Simulation summary

Compound  Space group  Case  experimental value  Theory  Result
Pb$_3$ZnSSe$_3$  Amm2  external pressure of 1 GPa  -  HSE  theoretical direct band gap 0.823 eV
C18H14N2O2Te2  P21/c  -  -  r²SCAN  theoretical direct band gap 1.816 eV
MgZrS$_2$  P6$_3$/mmc  keeping the MgZrSe$_2$ lattice  -  SOGGA11  theoretical direct band gap 0.646 eV
SrIn$_2$SnO$_6$  R$\bar{3}$  -  -  DSH  theoretical direct band gap 5.360 eV
C$_{22}$H$_{12}$Te$_4$  P$\bar{1}$  -  -  HSE06+D3(BJ)  theoretical direct band gap 1.631 eV; direction-averaged hole mass m$_h$ (harmonic mean) 1.908 m0
HfSn2S4Se2  C2/m  -  -  MS0  theoretical direct band gap 1.125 eV
Cu$_2$CdSnSe$_4$  I$\bar{4}$  keeping the Cu$_2$ZnSnSe$_4$ lattice  unstrained Cu2CdSnSe4 (tetragonal, I-42m): band gap 0.96 eV  HSE  theoretical direct band gap 0.839 eV
MgCdAgInS$_4$  Cm  shear strain of +1.8% between the [001] and [010] directions  -  HSEsol  theoretical direct band gap 1.428 eV; median of the optical transition energies 6.859 eV
CaZrN$_2$  I4$_1$/amd  -  -  HSE12s  theoretical direct band gap 1.056 eV
SnGeO$_4$  Cmmm  +1.2% (100) biaxial strain  -  HSE  theoretical direct band gap 2.710 eV
C2H8FN4O4P  Cc  at 3 GPa  -  DFT-LDA  theoretical direct band gap 4.931 eV
Ag3AuHg2O8  P-1  +1% uniaxial strain along [100]  -  HSE  theoretical direct band gap 2.017 eV; strain-induced change in total energy 0.309 meV atom⁻¹; uniaxial stress σ (positive in tension) 0.927 GPa
Zn$_4$SnTe$_4$Se  Cm  -  -  HSEsol  theoretical direct band gap 1.850 eV
LuTaSe$_4$  P2/c  -  -  GGA-PBEsol  theoretical direct band gap 0.490 eV
Hf$_3$S$_5$Se  Cm  -  Hf3S5Se (alloy, P-3m1): band gap 1.73 eV (300 K, optical absorption edge)  PBEsol0  theoretical direct band gap 2.513 eV
C$_5$H$_{12}$O$_4$  I$\bar{4}$  external pressure of 2 GPa  -  MS2  theoretical direct band gap 5.887 eV